DFT results

DFT (r2SCAN) run on Hf₃TiN₂ (Amm2, orthorhombic), (113) slab finished: surface energy = 2.44 J/m2
hybrid DFT (HSE06) run on Cu2WO4 (Pbcn) finished: calculated least direct gap = 3.01 eV [measured: Cu2WO4 (P1): band gap = 1.97 eV (powder, diffuse reflectance)]
DFT (r2SCAN) run on Ta₈CuAu₃ (Pmmm, orthorhombic), (001) slab finished: work function = 4.00 eV
DFT (r2SCAN) run on Hf₂TiO₆ (P2₁/c, monoclinic), (211̄) slab finished: surface energy = 1.22 J/m2
DFT-PBEsol run on Li24NiZn7P4 (P3m1) finished: magnetic moment = 0.00 μB/atom
DFT (r2SCAN) run on Bi₂₃RuO₃₇ (P1, triclinic) finished: volume = 16.9 Å³/atom
DFT (r2SCAN) run on CaTa₂O₄ (Cmcm, orthorhombic) finished: magnetic moment = 0.00 μB/atom
DFT (r2SCAN) run on LaDyO3 (Pnma), (121) surface finished: surface energy = 1.14 J/m2